Na2AgBiO4 (space group P2_1/m) was studied in r²SCAN, where its formation energy per atom equals -1.18 eV/atom.
U2CAs (space group R-3m) was studied in r²SCAN, where its formation energy per atom equals -0.61 eV/atom.
Within r²SCAN+rVV10, beta-chromium oxyhydroxide (space group Pmn2_1) is found to have a formation energy per atom of -1.98 eV/atom. When Cr2O3(H2O) (phase not stated) is measured, the formation enthalpy is -360 kcal/mol (298 K).
Na5Al2P (space group P-6m2) was studied in LAK, where its formation energy per atom equals -0.20 eV/atom.
Within HSEsol, Cs3Sb2I6Cl3 (space group P-3m1) is found to have a formation energy per atom of -1.15 eV/atom.
Rb2HfAs2 (space group Ibam) was studied in PBE, where its formation energy per atom equals -0.66 eV/atom.
ThCo2Be2 (space group I4/mmm) was studied in PBE, where its formation energy per atom equals -0.26 eV/atom.
beryllium phosphide (space group I4_1/acd) was studied in r²SCAN, where its formation energy per atom equals -0.33 eV/atom.
full-Heusler Co2TiSi was studied in r²SCAN+rVV10, where its formation energy per atom equals -0.70 eV/atom. In the lab, it shows a formation enthalpy of -245 kJ/mol (give or take 0.018, at 298 K, by direct synthesis calorimetry).
infinite-layer BaFeO2 was studied in r²SCAN, where its formation energy per atom equals -2.14 eV/atom.
AuGaBi (space group P4/nmm) was studied in PBE, where its formation energy per atom equals -0.10 eV/atom.
Within r²SCAN, Ra2AcBiO6 (space group C2/m) is found to have a formation energy per atom of -2.51 eV/atom.
K4BeSb2 (space group R-3m) was studied in HSE06, where its formation energy per atom equals -0.42 eV/atom.
Within r²SCAN, KPbVO4 (space group Ama2) is found to have a formation energy per atom of -2.19 eV/atom.
OsNF5 (space group P-1) was studied in r²SCAN, where its formation energy per atom equals -1.59 eV/atom.
Within PBE, DyNi4B4 (space group F-43m) (non-spin-polarized) is found to have a formation energy per atom of -0.36 eV/atom.
CsK2LiSe4 (space group Ccce) was studied in r²SCAN, where its formation energy per atom equals -1.08 eV/atom.
Within r²SCAN+U, Rb2MnF5 (space group Cmc2_1) is found to have a formation energy per atom of -2.97 eV/atom.
Within LAK, Ca2MgP2 (space group Ibam) is found to have a formation energy per atom of -1.16 eV/atom.
Mn2HfAl (space group Fm-3m) was studied in r²SCAN, where its formation energy per atom equals -0.20 eV/atom.
PaTaO5 (space group Pma2) was studied in PBEsol, where its formation energy per atom equals -3.26 eV/atom.
Tl2AgGaF6 (space group Fm-3m) was studied in r²SCAN+rVV10, where its formation energy per atom equals -2.25 eV/atom.
Within r²SCAN, EuB2O2S2 (space group C2/c) is found to have a formation energy per atom of -1.98 eV/atom.
LiCuMnS2 (space group P2_1/m) was studied in PBE, where its formation energy per atom equals -0.70 eV/atom.